Calculated properties

compound; space group; case; theory; remark; result; observed
tetragonal K3VO4; No. 121; +2% biaxial strain in (001), no Poisson relaxation; DFT (PBEsol); -; "minimum optical phonon frequency ω_min at the Γ point (imaginary modes negative) 76.82 cm-1; one-third of the trace of the high-frequency dielectric tensor 2.573; static refractive index n(0) averaged over directions 1.604; linear birefringence (e-ray index minus o-ray index) -0.002"; -
hexagonal SrCu2Al; No. 194; -; r²SCAN+D3(BJ)-ATM; -; volume per atom 21 Å3/atom; -
tetragonal Sr2ScO3Cl; No. 129; -; DFT (r2SCAN); -; directional harmonic mean hole mass ⟨1/mh*⟩⁻¹ 1.706 mₑ; -
monoclinic BaAg2GeS2Te2; No. 5; -; DFT (PBEsol); -; ΔEf -0.6 eV per atom; -
orthorhombic Mn2FeNi; No. 25; external pressure of 6 GPa; AM05; -; "DOS within ~0.2 eV of EF 1.134 states/eV per atom; mean Fermi velocity ⟨vF⟩ 2.224 10⁵ m/s"; -
MoP2; C2/m; +3% biaxial strain in the (001) plane; HISS; -; "DOS within ~0.2 eV of EF 0.161 states/eV per atom; elastic strain energy 31.68 meV per atom; mean in-plane normal stress in the tension-positive convention 11.25 GPa"; -
tetragonal Mg3HgO4; No. 129; -; hybrid DFT (HSE06); -; ΔEf -2.0 eV per atom; -
rhombohedral Al4NP3; No. 160; -; GFN1-xTB (tight binding); -; bulk modulus K 73 GPa; -
triclinic CdInAlSe3Te; No. 1; +2.4% [100] uniaxial strain; DFT (r2SCAN); -; volume per atom 29 Å3/atom; -
monoclinic MnWPt10; No. 12; -; DFT (r2SCAN); not the ground state; "density 19.93 g/cm3; average nearest-neighbor distance 2.720 Å; lattice constant a 7.833 Å; unit-cell parameter b 7.931 Å; unit cell dimension c 6.189 Å; cell angle beta (conventional cell) 108.4 °"; -
orthorhombic FeNbO4; No. 22; -; rev-vdW-DF2; -; calculated band gap 0.7 eV; FeNbO4 (phase not stated): optical gap 2.05 eV (indirect, photoelectrolysis quantum efficiency)
D1a WNi4; -; +2.4% [110] uniaxial strain; DFT (PBEsol); -; volume per atom 11 Å3/atom; unstrained WNi4 (I4/m): volume 11.67 Å³/atom (diffraction)